DFT results

[r²SCANh] Li2ZrTeO6 (space group R3): calculated largest E_g near the Fermi energy = 4.250 eV, calculated occupied-unoccupied gap = 4.250 eV; vs experiment: band gap = 4.08 eV
[r²SCAN+rVV10] MoWSe₄ (space group Pmma), neutral selenium monovacancy (V_{Se}) (next to 1 Mo and 2 W), 24 atoms per supercell: calculated largest E_g near the Fermi energy = 0.549 eV, calculated occupied-unoccupied gap = 0.549 eV; vs experiment: Mo0.5W0.5Se2 (monolayer, P63/mmc): optical gap = 1.57 eV (monolayer, 300 K, photoluminescence)
[DFT (PBE)] willemite-II Si3N4 (space group I-43d), Se substituting for N, 1 in 16: calculated largest E_g near the Fermi energy = 2.125 eV, calculated occupied-unoccupied gap = 0.000 eV; vs experiment: undoped Si3N4 (amorphous): band gap = 5.0 eV (stoichiometric)
[PBE0+D3(BJ)-ATM] 6H-SiC (space group P63mc): calculated largest E_g near the Fermi energy = 3.634 eV, calculated occupied-unoccupied gap = 3.634 eV; vs experiment: band gap = 3.0 eV (6H, 298 K)
[SCAN] Ga₄InAs₅ (space group I-4): calculated largest E_g near the Fermi energy = 0.501 eV, calculated occupied-unoccupied gap = 0.501 eV; vs experiment: Ga0.8In0.2As (alloy, F-43m): band gap = 1.13 eV (film, 300 K, direct, epitaxial single crystal on (100) GaAs, n = 1e17 to 1e18 cm-3, electroreflectance)
[DFT (PBEsol)] α-AlF₃, neutral hydrogen interstitial defect (Hᵢ), 32 atoms per supercell: calculated largest E_g near the Fermi energy = 3.528 eV, calculated occupied-unoccupied gap = 3.528 eV; vs experiment: undoped AlF3 (R-3c): band gap = 11.0 eV (approximate value)
[DFT (PBEsol)] AlCsO₂ (space group Fd-3m): calculated largest E_g near the Fermi energy = 4.148 eV, calculated occupied-unoccupied gap = 4.148 eV
[HSE06 hybrid DFT] AlScN₂ (space group R-3m): calculated largest E_g near the Fermi energy = 1.922 eV, calculated occupied-unoccupied gap = 1.922 eV
[HSE06 hybrid DFT] ZrSiC₂ (space group R3m), silicon-site indium (In_{Si}), 1 out of 7: calculated largest E_g near the Fermi energy = 1.665 eV, calculated occupied-unoccupied gap = 0.000 eV
[r2SCAN meta-GGA] Zn₂Mg₂SiGeS₈ (space group C2/m), zinc-site lithium (Li_{Zn}), 1 out of 4: calculated largest E_g near the Fermi energy = 0.226 eV, calculated occupied-unoccupied gap = 0.000 eV
[r²SCAN+D3(BJ)] Li₂GeO₃ (space group Cmc2₁), oxygen-site fluorine (F_{O}) (4-fold site), 1 out of 18: calculated largest E_g near the Fermi energy = 2.082 eV, calculated occupied-unoccupied gap = 1.084 eV; vs experiment: undoped Li2GeO3 (Cmc21): optical gap = 6.0 eV
[PBE+D3(BJ)] SnZrS₃Se (space group P3m1), neutral interstitial sulfur (Sᵢ), 24 atoms per supercell: calculated largest E_g near the Fermi energy = 0.496 eV, calculated occupied-unoccupied gap = 0.496 eV